Simulation summary

SrSnMoO6 (P312) by GGA-PBE => formation energy -2.10 eV per atom
stannic oxide (Fd-3m) by r²SCAN => volume 28.5 Å³ per atom [experimental value: SnO2 (P42/mnm): volume = 11.91 Å³/atom (diffraction)]
YIn2GaO6 (R3) by r²SCAN => formation energy -2.36 eV per atom
cobalt monoselenide (Fm-3m), under an applied pressure of 3 GPa by GGA-PBEsol => lattice constant a 4.813 Å, density 8.215 g/cm³, mean distance to the nearest neighbour 2.407 Å [experimental value: CoSe (freboldite, P63/mmc) at ambient pressure: density = 7.56 g/cm³ (X-ray density)]
rhombohedral potassium iodate (R3m), initial structure: R3m by SevenNet-0 (machine-learned potential) (remark: doubtful) => energy relative to the P1 structure 5.89 meV/atom
ZrNb3Mo2N6 (P3m1), ε_biax = +1.2% in the (0001) plane by GGA-PBE => strain normal to the (0001) plane -0.568 %
Zr5AlSb3 (P63/mcm) by WC => density of states within about 0.4 eV of the Fermi level 0.492 states/eV per atom
BiAl3O6 (Cm) by GGA-PBE => mean electron effective mass 1.22 electron masses